Crystal, Space group, System, Method, Remark, Result, observed
Ti, P6/mmm, -, GFN1-xTB (tight binding), -, energy relative to bcc 21.22 meV per atom, -
TiNbSi4, F222, -1.2% biaxial strain in the (010) plane, PBE, -, electronic DOS in a window of about ±0.2 eV centered on the Fermi energy 0.261 states/eV per atom; energy relative to the unstrained structure 6.477 meV per atom; mean in-plane normal stress in the tension-positive convention -5.933 GPa, -
TaCrMo2N4, P-6m2, -1.5% uniaxial strain along [11-20], r2SCAN, -, atomic volume 9.7 Å³ per atom, -
Fe3CoS2Se2, Pm, -1% uniaxial strain along [100], PET-OMat-S (machine-learned potential), -, atomic volume 13.4 Å³ per atom, -
Ru₈SiGe₃, "P6̄m2, No. 187", -, optB88-vdW, -, net magnetization 0.23 μ_B/atom, -
ScInN₂, "P4/mmm, No. 123", -, PBEsol, -, effective mass of electrons 0.09 mₑ, -
BiNbSe₄, "P6̄m2, No. 187", "biaxial ε_∥ = -3.6%, (0001) plane", PBE+D3(BJ), -, unit-cell parameter a 3.437 Å; lattice parameter c 13.41 Å; theoretical density 7.476 g cm⁻³; mean nearest-neighbour distance 2.748 Å; smallest first-neighbour distance of selenium 2.598 Å; largest Se–ligand distance in the first coordination shell 2.898 Å, -
VO₂(B), "C2/m, No. 12", pressure: 3 GPa, PBE, -, electronic DOS in a window of about ±0.4 eV centered on the Fermi energy 0.412 states/eV per atom; spin polarization near E_F 90.62 %; maximum spin magnetic moment on a single atom 1.148 μ_B; ΔH with respect to the anatase phase -44.99 meV per atom, -
WCrO6, Amm2, -, optB88-vdW, -, hole effective mass m_h* harmonically averaged over directions 1.554 mₑ, -
CsAuO₂, "P6₃/mmc, No. 194", -, MACE-MPA-0 (machine-learned potential), -, atomic volume 17.6 Å³ per atom, -
rhombohedral Bi, "R3̄m, No. 166", "biaxial ε_∥ = +1.5%, (0001) plane", PET-MAD-S 1.6 (machine-learned potential), -, lowest q = 0 optical phonon frequency ν_opt (minus sign if imaginary) 79.37 cm⁻¹, -
Ta₃NbS₈, "Imm2, No. 44", -, LDA, doubtful, electronic DOS in a window of about ±0.4 eV centered on the Fermi energy 0.628 states/eV per atom, -
LuCr₄Mn₃O₁₂, "Im3̄, No. 204", -, r2SCAN, -, maximum spin magnetic moment on a single atom 3.880 μ_B, -
YScIn₂N₄, "R3̄m, No. 166", R3̄m atomic arrangement with 0% mixed pairs, PBEsol, -, ΔE_f -0.90 eV atom⁻¹, -
2H-BaMnO3, P63/mmc, -, rSCAN, not the ground state, maximum spin magnetic moment on a single atom 2.795 μ_B, "ordered moment 1.31 μB (for Mn, 1.7 K, neutron powder diffraction)"
Ni₂AlAs, "Pmc2₁, No. 26", -, PW91, -, theoretical band gap E_g 0.00 eV, -
GeS, -, "sheet, on the lattice of GeSe", PBEsol, -, mean nearest-neighbour distance 2.358 Å; out-of-plane distance between the outermost atoms 2.391 Å; average S-site bond length (3 nearest neighbors) 2.492 Å, -
WHfCN, "R3m, No. 160", -, MACE-MPA-0 (machine-learned potential), -, atomic volume 11.1 Å³ per atom, -
CrO3, Ama2, -1.5% uniaxial strain along [001], LDA, -, theoretical lowest direct bandgap 1.887 eV, unstrained CrO3 (Ama2): optical gap 2.0 eV
GaVS₄, "Cmmm, No. 65", pressure: 10 GPa, PBEsol, -, unit-cell parameter a 7.681 Å; b 7.927 Å; lattice parameter c 3.324 Å; theoretical density 4.085 g cm⁻³; mean nearest-neighbour distance 2.268 Å; largest Ga–ligand distance in the first coordination shell 2.405 Å, -
In₂Ga₃P₅, "R3m, No. 160", -, HSE06+D3(BJ), -, theoretical lowest direct bandgap 1.683 eV, "Ga0.6In0.4P (alloy, F-43m): optical gap 1.85 eV (continuous film 3-3.5 nm thick on GaP(111), made by In ion implantation and annealing, optical absorption edge extrapolation)"
RbC8, Fddd, -2.25% uniaxial strain along [010], r2SCAN, -, atomic volume 13.1 Å³ per atom, -
Hg₂STe, "P4̄m2, No. 115", +0.5% [001] uniaxial strain, PBEsol, -, avg. transverse strain ε_T -0.207 %, -
LiNa₂CuSe₂, "P6̄m2, No. 187", "biaxial ε_∥ = -0.5%, (0001) plane", SevenNet-l3i5 (machine-learned potential), -, atomic volume 20.2 Å³ per atom, -
Ag5HgSbO6, P-31c, -3.6% biaxial strain in the (11-20) plane, PBE, -, unit-cell parameter a 5.942 Å; lattice parameter c 12.03 Å; theoretical density 8.308 g cm⁻³; mean nearest-neighbour distance 2.106 Å; smallest first-neighbour distance of antimony 2.017 Å; largest Sb–ligand distance in the first coordination shell 2.045 Å, -
AgSbOTe, "P3m1, No. 156", pressure: 4 GPa, PBE+D3(BJ), -, electronic DOS in a window of about ±0.4 eV centered on the Fermi energy 0.414 states/eV per atom, -
SnSi4C5, I-4m2, -, GFN1-xTB (tight binding), -, atomic volume 11.7 Å³ per atom, -
Ge₄S₃Se, "Imm2, No. 44", -, rev-vdW-DF2, -, theoretical lowest direct bandgap 0.753 eV, -
cadmoselite (CdSe), -, -, HSE03, -, theoretical band gap E_g 1.41 eV, band gap 1.74 eV (300 K)
HfSSe, "C2/m, No. 12", -, rev-vdW-DF2, without LO-TO splitting, highest optical phonon frequency at Γ 305 cm⁻¹, -
In₂PSb, "P3m1, No. 156", -, LDA (VWN), -, electronic DOS in a window of about ±0.2 eV centered on the Fermi energy 0.067 states/eV per atom, -
MgSn, R-3m, -, r²SCAN+SOC, -, electronic DOS in a window of about ±0.2 eV centered on the Fermi energy 0.274 states/eV per atom; average Fermi velocity 13.53 10⁵ m/s, -